PBE0 run on wurtzite indium mononitride (space group P63mc) finished: theoretical lowest direct bandgap = 1.212 eV [measured: band gap = 0.7 eV (approximate)]
PBE+D3 run on aluminum orthoarsenate (space group I-4), -3% axial strain along [001] at fixed cross-section finished: theoretical lowest direct bandgap = 4.660 eV
PBE run on YAl3N4 (space group Pm-3m) finished: theoretical lowest direct bandgap = 1.398 eV
vdW-DF-C09 run on ordered In0.5Ga1.5O3 (space group Cm), (100) plane strained biaxially by +3.6%, remaining dimensions unchanged finished: theoretical lowest direct bandgap = 0.824 eV [measured: In0.5Ga1.5O3 (alloy, monoclinic beta-Ga2O3 type (dominant), C2/m): band gap = 4.55 eV (film)]
PW91 run on SnSi5Ge6 (space group Pm), ε_[100] = +0.8%, uniaxial finished: theoretical lowest direct bandgap = 0.317 eV
HSE06@PBE run on hafnium(IV) silicate (space group P2) finished: theoretical lowest direct bandgap = 6.441 eV
HSE06 run on WSSe, sheet finished: theoretical lowest direct bandgap = 2.401 eV
HSE06 run on In5AlN6 (space group P31m) finished: theoretical lowest direct bandgap = 1.289 eV